{"formula": "CuMn4O8", "sg": "R-3m", "xc": "PET-OMat-S (machine-learned potential)", "lowest zone-centre optic mode frequency (negative when imaginary) [1/cm]": -132.2}
{"formula": "Pb2BiKO6", "sg": "I-42m", "xc": "PBEsol", "calculated lowest direct bandgap [eV]": 1.018}
{"formula": "Sc2Au2O3Se3", "sg": "C2", "xc": "PBE", "remark": "doubtful: the gap is so narrow that the bands may be crossed or inverted", "calculated band-gap energy [eV]": 0.1}
{"formula": "Zn5S2Se2Te", "sg": "R3m", "xc": "revPBE", "electron effective mass [m_0]": 0.13}
{"formula": "TiZrBa2O6", "sg": "P4/mmm", "case": "under biaxial strain of -2.4% in the (100) plane", "xc": "PBEsol", "atomic volume [Å^3/atom]": 13}
{"formula": "tetragonal platinum(II) sulfide", "case": "under biaxial strain of -1% in the (001) plane", "xc": "optB88-vdW", "atomic volume [Å^3/atom]": 19, "measured": "unstrained PtS (P42/mmc): volume 18.36 Å³/atom (diffraction)"}
{"formula": "LiMg2Ge", "sg": "F-43m", "xc": "PBE", "calculated band-gap energy [eV]": 0.0}
{"formula": "TiSnSe4", "case": "sheet, -0.8% biaxial strain in its plane", "xc": "PBE", "remark": "doubtful", "density of states N(E) averaged over approximately EF ± 0.2 eV [states/eV per atom]": 0.220}
{"formula": "alpha-LiFeO2-type lithium indium oxide", "case": "under biaxial strain of +3% in the (001) plane", "xc": "WC", "remark": "doubtful", "mh* (harmonic average over directions) [m_0]": 1.341}
{"formula": "TaGe", "sg": "P63/mmc", "case": "optimized at 4 GPa, initially NiAs-type", "xc": "LDA", "density of states N(E) averaged over approximately EF ± 0.2 eV [states/eV per atom]": 0.466, "mean Fermi velocity ⟨vF⟩ [10⁵ m/s]": 5.631}
{"formula": "fcc indium", "xc": "PBE", "single-crystal elastic constant C44 [GPa]": 7.97}
{"formula": "MnCdGeO4", "sg": "Imma", "case": "under biaxial strain of +2.4% in the (001) plane, other dimensions fixed", "xc": "MACE-MPA-0 (machine-learned potential)", "energy relative to the unstrained structure [meV per atom]": 11.53, "mean biaxial stress (tension positive) [GPa]": 5.791}
{"formula": "PbSnBr4", "sg": "P4/nmm", "xc": "r2SCAN+rVV10", "E_f [eV atom⁻¹]": -1.0}
{"formula": "ScAuI4", "sg": "C2/m", "xc": "PBE", "remark": "doubtful: the gap is so narrow that the bands may be inverted", "electron effective mass [m_0]": 0.75}
{"formula": "PbLi", "sg": "P4/mmm", "xc": "LDA", "atomic volume [Å^3/atom]": 21, "measured": "PbLi (R-3m): volume 22.21 Å³/atom (diffraction)"}
{"formula": "Bi2TaNbO8", "sg": "Pm", "xc": "PBE0@PBE", "calculated band-gap energy [eV]": 4.2}
{"formula": "BiSb3Se3Te3", "sg": "R3m", "xc": "SevenNet-0+D3(BJ) (machine-learned potential)", "single-crystal elastic constant C44 [GPa]": 12.24, "Poisson's ratio νH in the Hill approximation": 0.372}
{"formula": "L10-ordered GaMn", "xc": "r2SCAN", "lowest zone-centre optic mode frequency (negative when imaginary) [1/cm]": 177.5}
{"formula": "HgCd3Se2Te2", "sg": "Pmm2", "case": "under biaxial strain of -3% in the (001) plane", "xc": "LDA", "atomic volume [Å^3/atom]": 30}
{"formula": "Pb2ZrSnO6", "sg": "P4mm", "case": "-2.25% biaxial strain in the (100) plane", "xc": "PBEsol", "atomic volume [Å^3/atom]": 14}
{"formula": "CrVO4", "sg": "Cmmm", "case": "-2% uniaxial strain along [001]", "xc": "PBE", "density of states N(E) averaged over approximately EF ± 0.2 eV [states/eV per atom]": 0.361, "spin polarization near the Fermi level [%]": 93.66, "largest atomic spin magnetic moment [μB]": 2.291, "energy relative to the unstrained structure [meV per atom]": 4.670, "uniaxial stress (tension positive) [GPa]": -7.391, "measured": "unstrained CrVO4 (Cmcm): ordered moment 2.1 μB (powder, for Cr, 4.2 K, low-resolution neutron diffraction)"}
{"formula": "Mo2W2Te5SSe2", "sg": "Cm", "xc": "HSE03", "calculated lowest direct bandgap [eV]": 1.226}
{"formula": "wurtzite-derived zinc silicon nitride", "case": "under biaxial strain of +1% in the (001) plane", "xc": "PBEsol", "electron effective mass [m_0]": 0.32}
{"formula": "SnAuScLi", "sg": "F-43m", "xc": "LDA", "density of states N(E) averaged over approximately EF ± 0.2 eV [states/eV per atom]": 0.567, "mean Fermi velocity ⟨vF⟩ [10⁵ m/s]": 3.940}